DFT results

rock-salt SnSe (space group Fm-3m) by AM05 -> volume 26 Å³/atom; vs experiment: volume 27.27 Å³/atom (diffraction)